DFT results

Experiment gives GeTe (R3m) a formation enthalpy of -49.6 kJ/mol, or -0.257 eV per atom (at 298 K). When α-GeTe is calculated with rev-vdW-DF2, the formation energy is -0.1 eV/atom.
When Cs2MnS2 (Ibam) is calculated with DFT (r2SCAN), the bulk modulus is 22 GPa.
Experiment gives MgO (Fm-3m) a volume of 9.34 Å³/atom (diffraction). We ran DFT (r2SCAN) on MgO and found that its volume is 9 Å³/atom.
We ran DFT (r2SCAN) on Fe$_5$Co$_{24}$ (I$\bar{4}$3m) and found that its largest atomic moment is 3.14 μB, its magnetisation is 2.11 T, its size of the spin polarisation at Fermi level is 73 % and its lead of parallel spins over the best other order is 41 meV per magnetic atom.